Computed values

Task: estimate the PBEsol result for WMo3C4 (Imm2).
Answer: calculated band gap 0.00 eV

Q: What does PBEsol+U give for CdZnSSe (P3m1) (on the lattice of HgZnSSe)?
A: The calculated band gap is 0.54 eV.
When Cd0.5Zn0.5S0.5Se0.5 (wurtzite, P63mc) is measured, the band gap is 2.43 eV (film, 300 K, optical transmission).

Q: What does PBE+D3(BJ) give for CuGaCl4 (P2/m) (on the lattice of CuGaBr4)?
A: The calculated band gap is 0.50 eV.

Task: estimate the HSE06 result for silver plumbite (C2/c) (-4.5% biaxial strain in the (001) plane).
Answer: calculated band gap 2.13 eV